Calculated properties

crystal, symmetry, case, theory, remark, result, experiment
InCu7O4, R-3m, at 4 GPa, GGA-PBE, -, volume 13.7 Å³ per atom, -
EuSrSeTe, R3m, -3% uniaxial strain along [0001], GGA-PBE, doubtful, density of states within about 0.2 eV of the Fermi level 0.462 states/eV per atom; spin polarisation near the Fermi level 84.85 %, -
Os2BSb, P21, -, SevenNet-l3i5 (machine-learned potential), doubtful: it relaxed to a cell whose proportions differ from the given one's by over 8%, bulk modulus 176 GPa, -
FeSi, P6/mmm, -, GGA-PBE, -, net magnetic moment 0.56 μB per atom, "FeSi (phase not stated): saturation moment per atom 0.1 μB (5 K, disordered alloy, per Fe atom, magnetisation measurements)"
ordered InP0.2As0.8, Cm, -1.5% biaxial strain in the (001) plane, AM05, -, volume 27.8 Å³ per atom, -
Ta2WC3, C2/m, "+2.4% uniaxial strain along [010], other dimensions held", GGA-PBEsol, doubtful, energy relative to the unstrained cell 11.37 meV/atom, -
Ge3Si3N8, P-6, +1% biaxial strain in the (0001) plane, GGA-PBEsol, -, calculated smallest direct gap 2.973 eV, -
Fe2Co4SbSi, R-3m, -, MACE-MPA-0 (machine-learned potential), -, formation energy -0.15 eV per atom, -
β-GaSe, P63/mmc, -, LDA, -, lowest optical phonon at the zone centre (negative if imaginary) 11.73 cm⁻¹, -
PtPdIr2Si4, Pm, -, LAK, -, calculated band gap 0.00 eV, -
Mg4ZnO5, R-3m, +3% biaxial strain in the (10-10) plane, GGA-PBE, -, calculated band gap 2.78 eV, -
Pd3Bi2AlBr2, I-4m2, on the lattice of Pd3Bi2AlI2, LDA, -, density of states within about 0.2 eV of the Fermi level 0.341 states/eV per atom, -
Rb4ZnHgCl8, Pm, on the lattice of Cs4ZnHgCl8, GGA-PBEsol, -, mean electron effective mass 0.78 electron masses, -
Ta3Se4, C2/m, -, PET-OMat-S (machine-learned potential), -, formation energy -0.65 eV per atom, -
ordered Sn0.2Si0.8C, R3m, -, LAK, -, formation energy 0.05 eV per atom, -
Ru4RhCo3, Pmm2, -, GGA-PBEsol, -, formation energy 0.09 eV per atom, -
cuprite-type Ag2O, -, -1.6% biaxial strain in the (001) plane, B3LYP, -, calculated smallest direct gap 1.537 eV, unstrained Ag2O (Pn-3m): band gap 1.46 eV
ordered Si0.5Ge0.5, P3m1, -, r²SCAN, -, volume 21.4 Å³ per atom, -
TaWTe4, -, sheet, WC, -, work function 4.98 eV, -
HgZn2SeTe2, P3m1, -3.6% biaxial strain in the (0001) plane, GGA-PBEsol, -, lowest optical phonon at the zone centre (negative if imaginary) 19.53 cm⁻¹, -
hexagonal La2O3, P-3m1, +1.5% biaxial strain in the (0001) plane, GGA-PBEsol, -, volume 16.1 Å³ per atom, unstrained La2O3 (Ia-3): volume 18.62 Å³/atom (diffraction)
MgSnO3, R3c, -, PET-OMat-S (machine-learned potential), -, volume 11.6 Å³ per atom, -
monoclinic InSe, C2/m, -, PET-OMAD-S+D3(BJ) (machine-learned potential), -, bulk modulus 49 GPa, bulk modulus 44 GPa (equation-of-state fit)
KNiSiO4, P63, -, PBE+U, -, net magnetic moment 0.00 μB per atom, -